We ran r2SCAN+D4 on matlockite-type BaFCl (P4/nmm) and found that its mean atomic volume is 23.1 Å^3/atom. In the lab, it shows a volume of 23.56 Å³/atom (diffraction).
We ran DFT (r2SCAN) on the Ca-La compound Ca2La (Fd-3m) and found that its mean atomic volume is 44.2 Å^3/atom.
When mercury thiogallate (Ama2) is calculated with PET-OMAD-S (machine-learned potential), the mean atomic volume is 22.4 Å^3/atom. In experiments on HgGa2S4 (I-4), the volume is 22.21 Å³/atom (diffraction).
When SiGe (Imm2) is calculated with rSCAN, the mean atomic volume is 21.4 Å^3/atom.